DFT results

Task: estimate the DFT-r2SCAN result for Sc₆RhAg in I4/mmm.
Answer: net magnetization 0.00 μB per atom

Task: estimate the r2SCAN+U result for tetragonal spinel manganomanganic oxide.
Answer: net magnetization 0.00 μB per atom
As measured, it has a saturation moment per atom of 0.2643 μB (spinel, single crystal, magnetometry).

Task: estimate the DFT-r2SCAN result for Cu₅SnO₄(BO₃)₂ in P2₁/c.
Answer: net magnetization 0.06 μB per atom

Q: What does DFT-r2SCAN give for PdPt₂Cu in P4/mmm?
A: The net magnetization is 0.12 μB per atom.

Task: estimate the r2SCAN+U result for beta-Cu₃Fe₄V₆O₂₄.
Answer: net magnetization 0.00 μB per atom

Q: What does r2SCAN+U give for RbNpNbO6 in Imma?
A: The net magnetization is 0.00 μB per atom.

Q: What does DFT-r2SCAN give for Mg₂FeRhAs₂ in Ibam?
A: The net magnetization is 0.00 μB per atom.

Task: estimate the DFT-r2SCAN result for Sc6Co5Al7 in P63/mcm.
Answer: net magnetization 0.04 μB per atom

Task: estimate the r2SCAN+U result for CH₃CeO₇S in P4₃.
Answer: net magnetization 0.08 μB per atom

Q: What does r2SCAN+rVV10 give for GdNiBr in P-3m1?
A: The net magnetization is 2.33 μB per atom.

Q: What does DFT-r2SCAN give for Rb₃AgHg₂F₉ in P-3m1?
A: The net magnetization is 0.00 μB per atom.

Q: What does r2SCAN+U give for KLi₂UCl₆ in C2/c?
A: The net magnetization is 0.30 μB per atom.

Q: What does DFT-r2SCAN give for Fe₄Co in I4/mmm?
A: The net magnetization is 2.48 μB per atom.

Q: What does DFT-r2SCAN give for WCrIr₆ in P-6m2?
A: The net magnetization is 0.17 μB per atom.

Task: estimate the r2SCAN+U result for FeRhTeO₆ in P4₂nm.
Answer: net magnetization 0.00 μB per atom

Task: estimate the DFT-r2SCAN result for Sr₂LaZn₂ in P4/mbm.
Answer: net magnetization 0.00 μB per atom

Q: What does r2SCAN+U give for SnV(PO₄)₂ in P2₁/m?
A: The net magnetization is 0.00 μB per atom.

Q: What does DFT-r2SCAN give for Ba₃Sr₃InGa₂ in P-62m?
A: The net magnetization is 0.00 μB per atom.

Task: estimate the DFT-r2SCAN result for V₃Rh₂Ir₃ in Immm.
Answer: net magnetization 0.19 μB per atom

Task: estimate the r2SCAN+rVV10 result for Tl₆MnNbS₈ in P-43m.
Answer: net magnetization 0.12 μB per atom

Task: estimate the DFT-r2SCAN result for Ti₃Co₂In in P4/mmm.
Answer: net magnetization 0.00 μB per atom

Task: estimate the DFT-r2SCAN result for Li3Ce2ZrS6 in C2/m.
Answer: net magnetization 0.00 μB per atom

Task: estimate the DFT-r2SCAN result for BeCr2Se4 in Fd-3m.
Answer: net magnetization 0.00 μB per atom

Task: estimate the r2SCAN+U result for CePuI₄ in Imma.
Answer: net magnetization 1.33 μB per atom